r2SCAN meta-GGA run on titanium niobium oxide in Cm, no. 8 finished: formation energy per atom = -3.01 eV per atom
r²SCAN+rVV10 run on trilithium hexafluoroaluminate in R3̄c, no. 167 finished: formation energy per atom = -3.45 eV per atom [experimental value: Li3AlF6 (C2/c): formation enthalpy = -3384 kJ/mol (298 K, NIST-JANAF thermochemical tables)]
r2SCAN meta-GGA run on RbNa₂BN₂ in I4/mmm, no. 139 finished: formation energy per atom = -0.65 eV per atom
r²SCAN+rVV10 run on K₃SiF₇ in P4/mbm, no. 127 finished: formation energy per atom = -3.37 eV per atom
r2SCAN meta-GGA run on KNa₅As₂ in R3̄m, no. 166 finished: formation energy per atom = -0.51 eV per atom
r2SCAN meta-GGA run on ScTiTaO₆ in P2₁/c, no. 14 finished: formation energy per atom = -3.42 eV per atom
DFT (PBEsol) run on MnP-type vanadium arsenide finished: formation energy per atom = -0.56 eV per atom
r2SCAN meta-GGA run on W₄Ir in I4/m, no. 87 finished: formation energy per atom = 0.13 eV per atom
rev-vdW-DF2 run on TlBiF₄ in P2₁/m, no. 11 finished: formation energy per atom = -2.28 eV per atom
r2SCAN meta-GGA run on β1-NiZn finished: formation energy per atom = -0.25 eV per atom
r2SCAN meta-GGA run on CaAuH in P6₃/mmc, no. 194 finished: formation energy per atom = -0.47 eV per atom
r²SCAN+rVV10 run on cubic perovskite cesium magnesium fluoride finished: formation energy per atom = -3.52 eV per atom
r²SCAN+D4 run on β-Cu2HgI4 in I-42m finished: formation energy per atom = -0.25 eV per atom
r2SCAN meta-GGA run on LiYNi₂As₂ in P3̄m1, no. 164 finished: formation energy per atom = -0.88 eV per atom
r²SCAN+rVV10 run on MgGaCl₃ in R3c, no. 161 finished: formation energy per atom = -1.61 eV per atom
r2SCAN meta-GGA run on LiSnSb in P4/nmm, no. 129 finished: formation energy per atom = -0.28 eV per atom
DFT (PBE) run on Y₃Sc₃RuTe₂ in P6̄2m, no. 189 finished: formation energy per atom = -0.80 eV per atom
r2SCAN meta-GGA run on Si15N19 in C2/m finished: formation energy per atom = -1.22 eV per atom
r2SCAN meta-GGA run on KZnP3O9 in P-6c2 finished: formation energy per atom = -2.31 eV per atom
vdW-DF3-opt2 run on CaSnS₂ in R3̄m, no. 166 finished: formation energy per atom = -1.36 eV per atom
r2SCAN meta-GGA run on Ba2HgP2 in P4/mbm finished: formation energy per atom = -1.00 eV per atom
r2SCAN meta-GGA run on KLiSiF₆ in P312, no. 149 finished: formation energy per atom = -3.39 eV per atom
r²SCAN+rVV10 run on Zn₄SBr₆ in F4̄3m, no. 216 finished: formation energy per atom = -0.98 eV per atom
r2SCAN meta-GGA run on V₂Re₂NiBe₇ in P3̄m1, no. 164 finished: formation energy per atom = -0.39 eV per atom
r2SCAN meta-GGA run on SrCaTi₂O₆ in Cmcm, no. 63 finished: formation energy per atom = -3.44 eV per atom
r2SCAN meta-GGA run on Sr₂MgAl₃ in R3̄m, no. 166 finished: formation energy per atom = -0.22 eV per atom
r2SCAN meta-GGA run on RbCl₃ in I4/mcm, no. 140 finished: formation energy per atom = -1.19 eV per atom
r²SCAN+rVV10 run on NaScSe₂ in R3̄m, no. 166 finished: formation energy per atom = -1.85 eV per atom
r2SCAN meta-GGA run on PbBeGeO₄ in R3, no. 146 finished: formation energy per atom = -1.98 eV per atom
r2SCAN meta-GGA run on PbBiO2Br in P3m1 finished: formation energy per atom = -1.21 eV per atom
r2SCAN meta-GGA run on Lu₂NiPd in R3̄m, no. 166 finished: formation energy per atom = -0.67 eV per atom
r2SCAN meta-GGA run on Th₆SiP₇ in R3, no. 146 finished: formation energy per atom = -1.46 eV per atom